formula; symmetry; case; functional; remark; result; experiment
ordered MoS₀.₅Se₁.₅; P3m1, no. 156; sheared by +3% between the [1-100] and [11-20] axes; GFN1-xTB (tight binding); -; "m_h* (harmonic average over directions) 1.259 m_e; E_strain 2.716 meV/atom; τ 1.478 GPa"; -
Ga₃Al₃P₄As₂; Pmm2, no. 25; +2% strain applied along the [010] axis; GFN1-xTB (tight binding); -; "E_strain 2.405 meV/atom; applied uniaxial stress (σ > 0 for tension) 1.669 GPa"; -
Pb₂HfSnO₆; I4mm, no. 107; using the Pb₂HfTiO₆ cell parameters; PBEsol+U; -; average electron effective mass 0.29 m_e; -
Nb₄Zn₃In₆Si₃; Pmm2, no. 25; -; PBEsol; -; E_f -0.1 eV atom⁻¹; -
GeZrO₃; Pm-3m, no. 221; -; LAK; -; "Hill-averaged shear modulus G_H 72.37 GPa; Young's modulus (Voigt–Reuss–Hill average) 189.4 GPa; single-crystal elastic constant C11 313.4 GPa; single-crystal elastic constant C12 90.44 GPa; single-crystal elastic constant C44 53.81 GPa"; -
WC-type WN; -; external pressure of 10 GPa; MACE-MPA-0 (machine-learned potential); -; cell volume per atom 10 Å3/atom; WN (P-6m2) at ambient pressure: volume = 10.23 Å³/atom (diffraction)
Hg4Se3S; P-43m; +1.2% biaxial strain in the (001) plane; PET-MAD-S 1.6+D3(BJ) (machine-learned potential); -; cell volume per atom 28 Å3/atom; -
GaSe; -; nanosheet; HSE06; -; E_vac − E_CBM 3.4 eV; -
ordered Ge₀.₇₅Si₀.₂₅; R3m, no. 160; -; TPSS; -; cell volume per atom 23 Å3/atom; -
LiSbTi₂S₆; R3, no. 146; -0.75% strain applied along the [0001] axis; PBE; -; average transverse strain 0.217 %; -
ScInN2; P3m1; on the lattice of ScGaN2; PBE; -; total (electronic + ionic) dielectric constant 11; -
Zn2SeTe; R3m; -; SevenNet-l3i5 (machine-learned potential); without LO-TO splitting; ω_max(Γ) 193 cm^-1; -